Simulation summary

Calculations on K2S (Fm-3m, #225) with MACE-MPA-0 (machine-learned potential) yield a volume of 34.9 Å³ per atom. In the lab, it shows a volume of 33.65 Å³/atom (diffraction).